Simulation summary

Within r2SCAN meta-GGA, TiNiC in P-62m is found to have a shear modulus of 140 GPa, a Young's modulus of 358 GPa, a Poisson ratio of 0.28, a density of 6.82 g/cm³, a hydrostatic bulk modulus of 272 GPa and a universal anisotropy index of 0.04.
Within r2SCAN meta-GGA, BaAg8Al4 in I4/mmm is found to have a shear modulus of 22.8 GPa, a Young's modulus of 62.6 GPa, a Poisson ratio of 0.37, a density of 7.53 g/cm³, a hydrostatic bulk modulus of 81.6 GPa and a universal anisotropy index of 2.1.
Within r2SCAN meta-GGA, BaMg6In6 in Immm is found to have a shear modulus of 26.3 GPa, a Young's modulus of 65.1 GPa, a Poisson ratio of 0.24, a density of 4.95 g/cm³, a hydrostatic bulk modulus of 41.0 GPa and a universal anisotropy index of 0.22.
Within r2SCAN meta-GGA, Zr5BSb3 in P63/mcm is found to have a shear modulus of 80.9 GPa, a Young's modulus of 200 GPa, a Poisson ratio of 0.23, a density of 7.64 g/cm³, a hydrostatic bulk modulus of 125 GPa and a universal anisotropy index of 0.03.
Measurements on La (dhcp, P63/mmc) find a shear modulus of 14.9 GPa, a Poisson's ratio of 0.28 (300 K) and a bulk modulus of 24.3 GPa. Measurements on La (hcp, P63/mmc) find a Young's modulus of 38.4 GPa. Measurements on La (α, double hcp, P63/mmc) find a density of 6.146 g/cm³. Within r2SCAN meta-GGA, hcp La in P63/mmc is found to have a shear modulus of 13.2 GPa, a Young's modulus of 32.9 GPa, a Poisson ratio of 0.25, a density of 5.90 g/cm³, a hydrostatic bulk modulus of 21.7 GPa and a universal anisotropy index of 0.52.
In experiments on La2O3 (P-3m1), the bulk modulus is 102 GPa (powder, high-pressure X-ray diffraction). In experiments on La2O3 (hexagonal La2O3 type, P-3m1), the density is 6.57 g/cm³ (X-ray density from lattice constants, X-ray diffraction). Within r2SCAN meta-GGA, lanthana (La2O3) in R-3 is found to have a shear modulus of 45.1 GPa, a Young's modulus of 116 GPa, a Poisson ratio of 0.29, a density of 5.73 g/cm³, a hydrostatic bulk modulus of 84.8 GPa and a universal anisotropy index of 0.47.
Within r2SCAN meta-GGA, Zr2MnIr3 in R-3m is found to have a shear modulus of 107 GPa, a Young's modulus of 276 GPa, a Poisson ratio of 0.29, a density of 13.7 g/cm³, a hydrostatic bulk modulus of 220 GPa and a universal anisotropy index of 0.29.
Within r2SCAN meta-GGA, Sr6Mg2N in Fm-3m is found to have a shear modulus of 10.9 GPa, a Young's modulus of 28.0 GPa, a Poisson ratio of 0.28, a density of 2.89 g/cm³, a hydrostatic bulk modulus of 21.3 GPa and a universal anisotropy index of 2.1.
Within r2SCAN meta-GGA, TaAl12 in Im-3 is found to have a shear modulus of 28.1 GPa, a Young's modulus of 75.8 GPa, a Poisson ratio of 0.35, a density of 3.79 g/cm³, a hydrostatic bulk modulus of 83.4 GPa and a universal anisotropy index of 0.28.
Within r²SCAN+rVV10, Cd(C2H6OS)2(SCN)2 in P-1 is found to have a shear modulus of 6.8 GPa, a Young's modulus of 17.8 GPa, a Poisson ratio of 0.31, a density of 1.98 g/cm³, a hydrostatic bulk modulus of 14.2 GPa and a universal anisotropy index of 2.2.
AgBi5S8 in F-43m was studied in r²SCAN+rVV10, where its shear modulus equals 8.1 GPa, its Young's modulus equals 23.3 GPa, its Poisson ratio equals 0.43, its density equals 6.06 g/cm³, its hydrostatic bulk modulus equals 58.0 GPa and its universal anisotropy index equals 0.04.
Cu2AuGaS4 in I-42m was studied in r2SCAN meta-GGA, where its shear modulus equals 14.5 GPa, its Young's modulus equals 41.3 GPa, its Poisson ratio equals 0.42, its density equals 5.67 g/cm³, its hydrostatic bulk modulus equals 85.0 GPa and its universal anisotropy index equals 7.6.
tin ditelluride (SnTe2) in I-42d was studied in r²SCAN+rVV10, where its shear modulus equals 10.8 GPa, its Young's modulus equals 26.9 GPa, its Poisson ratio equals 0.24, its density equals 5.51 g/cm³, its hydrostatic bulk modulus equals 16.4 GPa and its universal anisotropy index equals 1.9.
Mg3Zn2 in Immm was studied in r2SCAN meta-GGA, where its shear modulus equals 30.2 GPa, its Young's modulus equals 76.0 GPa, its Poisson ratio equals 0.26, its density equals 3.55 g/cm³, its hydrostatic bulk modulus equals 52.1 GPa and its universal anisotropy index equals 0.30.
Lu2ZrO5 in Cmcm was studied in r2SCAN meta-GGA, where its shear modulus equals 57.4 GPa, its Young's modulus equals 154 GPa, its Poisson ratio equals 0.34, its density equals 7.24 g/cm³, its hydrostatic bulk modulus equals 159 GPa and its universal anisotropy index equals 1.5.
Within r2SCAN meta-GGA, TlCd(NO2)3 in R3 is found to have a shear modulus of 14.4 GPa, a Young's modulus of 38.3 GPa, a Poisson ratio of 0.33, a density of 4.93 g/cm³, a hydrostatic bulk modulus of 36.8 GPa and a universal anisotropy index of 0.74.